Simulation summary

Crystal & Space group & Case & Method & Remark & Result & measured \\
\hline
PbZn11P4I12 & Pm & - & r²SCAN with spin-orbit coupling & - & r2SCAN spin splitting at the valence band maximum 109 meV; Rashba parameter at the VBM (r2SCAN) 0.74 eV Å; proportion of spin along one axis at the top of the valence band (r2SCAN meta-GGA) 99 %; overall weight of one spin axis in the VB-edge spin texture with the r2SCAN meta-GGA 99 %; r2SCAN spin splitting at the conduction band minimum 44 meV & - \\
CsNiTaSe$_3$ & Cmcm, no. 63 & nonmagnetic calculation & r²SCAN+rVV10 & - & ρ 7.02 g/cc; cohesive energy 4.62 eV/atom; N(E$_F$) 0.251 per eV per atom & - \\
RbNaZnTe$_2$ & Cmc2$_1$, no. 36 & - & r²SCAN+rVV10 & - & lowest Γ-point optical vibrational wavenumber 29 cm^-1; frequency of the highest optical mode at the Γ point (LO–TO splitting included) 248 cm^-1 & - \\
TlAcTe$_2$ & R$\bar{3}$m, no. 166 & - & r²SCAN & - & ε$_{inf}$ 7.71 & - \\
HfOF$_2$ & R$\bar{3}$m, no. 166 & - & r²SCAN & - & ε$_{inf}$ 2.54; lowest Γ-point optical vibrational wavenumber 59 cm^-1; frequency of the highest optical mode at the Γ point (LO–TO splitting included) 788 cm^-1 & - \\
YAl2 & Fd-3m & - & r²SCAN & - & ρ(300 K) for 8 nm × 8 nm wire from r2SCAN 51.9 micro-ohm cm & - \\
W(BO$_3$)$_2$ & P$\bar{3}$, no. 147 & - & r²SCAN+rVV10 & - & net magnetic moment μ 0.00 Bohr magnetons per atom & - \\
beta′-AuZn & - & - & PBEsol, Reuss's bound at 300 K & - & Reuss lower bound on the bulk modulus at room temperature from GGA-PBEsol 128.2 GPa & bulk modulus 138.4 GPa (single crystal, from measured elastic constants) \\
Li2Mg4O5 & P-3m1 & - & HSE06 & - & mean atomic volume 8.9 A^3/atom & - \\
K$_2$LiCaAu & P4/nmm, no. 129 & - & r²SCAN & - & ρ 2.60 g/cc; decomposition energy (negative if stable) 32 meV/atom; cohesive energy 2.10 eV/atom; N(E$_F$) 0.56 per eV per atom & - \\
Nb3Pt & Cm & - & r²SCAN & - & ρ 11.36 g/cc; decomposition energy (negative if stable) 50 meV/atom; cohesive energy 6.65 eV/atom; N(E$_F$) 0.81 per eV per atom & Nb3Pt (Pm-3n): density 11.5 g/cm³ \\
C15 CaPd2 & Fd-3m & - & r²SCAN & - & flat-surface solar absorptance 40 %; plasmonic quality factor −ε$_1$/ε$_2$ at 800 nm 0.34; R at 800 nm 67 %; visible light transmittance of a film 10 nm thick 32 %; absolute reflectance anisotropy between polarizations at 800 nm 0 points; second-largest principal plasma energy ħω_p as a fraction of the largest 1 & - \\
TaBeB & P$\bar{6}$m2, no. 187 & - & r²SCAN & - & resistivity ρ at 300 K 15.3 micro-ohm cm & - \\
KSnSeCl & Pmn2$_1$, no. 31 & - & r²SCAN+rVV10 & - & CBM effective mass 0.25 m₀ & - \\
Sc3Ga5O12 & P21 & - & G0W0 with the Wannier-Mott model (from r²SCAN) & with the binding by the Wannier-Mott model & calculated optical band gap (G0W0-BSE) 5.53 eV & - \\
Pb$_2$(HF$_2$)(PF$_6$)F$_2$ & P$\bar{1}$, no. 2 & - & r²SCAN+rVV10 & - & mean atomic volume 12.8 A^3/atom & - \\
LiB$_2$N$_2$I & Imm2, no. 44 & - & rev-vdW-DF2 & - & ρ 2.78 g/cc; decomposition energy (negative if stable) 37 meV/atom & - \\
NaAlSi3O8 & C2 & element: Na & a learned potential, harmonic, on a structure that the potential relaxed and DFT didn't & - & minimum phonon frequency over cell-doubling q-points with a machine-learned interatomic potential (negative values denote imaginary frequencies) 45 cm^-1 & - \\
Li3MgNpO6 & C2 & - & r²SCAN & - & net magnetic moment μ 0.00 Bohr magnetons per atom & - \\
AgLuS$_2$ & I4$_1$md, no. 109 & - & r²SCAN, of the electrons alone, at long wavelengths & - & birefringence 0.133; n 2.660 & - \\
BiTeI & Pnma & - & r²SCAN+rVV10 & - & mean atomic volume 37.1 A^3/atom & - \\
Na$_2$PbSnF$_6$ & R3, no. 146 & - & PBEsol & - & E$_f$ -2.44 eV/atom & - \\
Pb3BeO4 & P63 & - & HSE06 & - & calculated bandgap energy 3.41 eV & - \\
TlScO2 & Pmmn & - & HSE06 & - & calculated minimum direct band gap 1.03 eV & - \\
Ag2BaSiSe4 & I222 & - & r²SCAN & - & electron density-of-states effective mass 0.245 m₀; smallest principal value of the conduction-band effective mass tensor 0.17 m₀; electron effective mass in the heaviest direction 0.393 m₀; splitting between the lowest and next conduction bands at the conduction band minimum 1.58 eV; hole density-of-states effective mass 0.39 m₀; m$_h$* along the lightest direction 0.337 m₀ & - \\
Zr$_2$Se$_3$S & R$\bar{3}$m, no. 166 & - & r²SCAN & - & ρ 4.81 g/cc; cohesive energy 5.27 eV/atom & - \\
AlAsO4 & P3121 & - & HSE06 & - & calculated minimum direct band gap 6.35 eV & - \\
ThCr2Si2-type BaPd$_2$As$_2$ & I4/mmm, no. 139 & - & r²SCAN & - & net magnetic moment μ 0.00 Bohr magnetons per atom & - \\
KGaAs & P$\bar{6}$m2, no. 187 & - & r²SCAN, for the best-conducting or the mean polarisation & - & lowest plasmon excitation energy (polarization-averaged or polarized along the best-conducting direction) 1.66 eV & - \\
Lu$_2$Te$_4$O$_{11}$ & C2/c, no. 15 & - & G0W0@r²SCAN (with r²SCAN's spin-orbit coupling added) & - & calculated lowest direct energy gap at the G0W0 level including spin–orbit interaction 5.15 eV; calculated energy difference between the lowest direct and fundamental quasiparticle gaps (G₀W₀ including spin–orbit coupling) 0.00 eV & - \\
GeH & P6$_3$/mmc, no. 194 & - & vdW-DF3-opt2 & - & E$_f$ 0.13 eV/atom & - \\
Ca$_3$Tb$_2$Si$_3$O$_{12}$ & Ia$\bar{3}$d, no. 230 & - & r²SCAN & - & ρ 4.77 g/cc; decomposition energy (negative if stable) 30 meV/atom & - \\